Calculated properties

formula & space group & system & functional & remark & result & observed \\
\hline
tetragonal Sc$_{4}$InN$_{5}$(100) surface & I4/m & slab thickness = 7.2 Å & GGA-PBE & - & ionization energy 3.89 eV & - \\
Ruddlesden-Popper Sr$_{2}$FeO$_{4}$(001) surface & - & slab thickness = 12.4 Å & GGA-PBE & - & max. atomic spin moment m$_{s}$ 2.768 Bohr magnetons & - \\
tetragonal NbNO(110) surface & I4$_{1}$md & slab thickness = 5.6 Å & GGA-PBE & - & average nearest-neighbor distance ⟨d$_{NN}$⟩ 1.878 angstrom; film thickness measured between the outermost atomic centers 4.792 angstrom; shortest interatomic distance d$_{min}$ 1.838 angstrom & - \\
MgHf2N3I & P4/mmm & - & GGA-PBE & - & average volume per atom 15.3 Å³/atom & - \\
ZrSeS$_{2}$ & - & two-dimensional structure & WC & doubtful & electron affinity χ 4.88 eV & - \\
monoclinic Mg$_{2}$Hg$_{2}$ZnTe$_{5}$ & Cm & neutral Mg self-interstitial ($\mathrm{Mg_{i}}$), 30-atom supercell, referenced to the pure elements & GGA-PBE & doubtful: it includes the strain energy of another functional's geometry & formation enthalpy 0.34 eV & - \\
chalcopyrite AgGaSe$_{2}$(110) surface & - & slab thickness = 6.3 Å & HSE & - & calculated band gap 2.15 eV & bulk AgGaSe2 (I-42d): band gap = 1.83 eV \\
rhombohedral SiGe & R$\bar{3}$m & P replacing Ge (PGe), in-plane biaxial strain of -1%, (0001) orientation (pseudocubic {111}), 1-in-14 substitution & GGA-PBEsol & - & substitution energy E$_{sub}$ 0.21 eV & - \\
trigonal HfZr$_{3}$S$_{8}$ & P$\bar{3}$m1 & - & optB88-vdW & - & calculated minimum direct band gap 0.793 eV & - \\
ε-Ag$_{3}$Sn(100) surface & Pmmn & slab thickness = 9.8 Å & PET-OMat-S (machine-learned potential) & - & surface formation energy 0.53 J m-2 & - \\
vacancy-ordered double perovskite Cs$_{2}$SnI$_{6}$(111) surface & - & slab thickness = 13.9 Å & r²SCAN & - & ionization energy 6.00 eV & Cs2SnI6 (Fm-3m): ionisation energy = 5.94 eV (powder, 300 K, UPS) \\
TiP-type HfP & - & Se replacing P (SeP) (site 2 of 2), substitution level 1/16 & GGA-PBEsol & - & substitution energy E$_{sub}$ 0.96 eV & - \\
Cd2Zn2SeS3 & Fmm2 & - & GGA-PBEsol & - & CBM effective mass 0.12 m₀ & - \\
L10 FeNi(110) surface & P4/mmm & slab thickness = 3.5 Å & AM05 & - & net spin moment 1.79 μ_B/atom & - \\
marcasite-type RuSb$_{2}$(100) surface & - & slab thickness = 12.0 Å & HSEsol & doubtful: the step to a band edge, which was taken from another method's bands, may not hold here & calculated band gap 0.00 eV & bulk RuSb2 (marcasite, Pnnm): band gap = 0.29 eV (single crystal, electrical resistivity) \\
β-BaZn$_{2}$P$_{2}$(100) surface & - & slab thickness = 5.9 Å & AM05 & doubtful: it includes the strain energy of another functional's geometry & surface formation energy 1.05 J m-2 & - \\